formula	space group	system	method	result	experiment
Zn$_{3}$Cd$_{2}$Be$_{2}$S$_{7}$	No. 8	Ga replacing Zn (GaZn) (site 3 of 3), 1/6 substitution	r²SCAN	lattice constant a 12.51 Å; lattice constant b 3.776 Å; lattice constant c 11.70 Å; mean distance from the doped site to its 4 nearest neighbours 2.452 Å; change in volume per atom 1.440 %	-
Li$_{5}$PS$_{4}$Cl$_{2}$	No. 38	Bi replacing S (BiS) (4-fold site), 25% Bi substitution	PBEsol	lattice constant a 7.178 Å; lattice constant b 10.59 Å; lattice constant c 6.514 Å; mean distance from the doped site to its nearest neighbour 2.571 Å; change in volume per atom 12.73 %	-
Ba2AgZn3	Fmmm	-	r²SCAN	lattice constant a 9.028 Å; lattice constant b 9.357 Å; lattice constant c 16.21 Å	-
MnTlAsI$_{6}$	No. 149	-	PBEsol	lattice constant a 7.312 Å; lattice constant c 7.437 Å	-
AgYbO$_{2}$	No. 166	-	r²SCAN	lattice constant a 3.435 Å; lattice constant c 18.58 Å	a = 3.372, c = 18.214 Å (diffraction)
V11Ru	Immm	-	r²SCAN	lattice constant a 4.221 Å; lattice constant b 5.963 Å; lattice constant c 12.59 Å; density 6.934 g/cm³; mean distance to the nearest neighbour 2.550 Å; shortest distance between two atoms 2.540 Å	-
Bi$_{2}$SnMg	No. 122	-	r²SCAN	lattice constant a 6.735 Å; lattice constant c 13.30 Å; density 6.174 g/cm³; mean distance to the nearest neighbour 2.896 Å; shortest distance between two atoms 2.888 Å	-
IrPbNaH$_{6}$	No. 216	Mn replacing Ir (MnIr), 1/4 substitution	r²SCAN	lattice constant a 7.394 Å; mean distance from the doped site to its 6 nearest neighbours 1.646 Å; change in volume per atom -1.495 %	-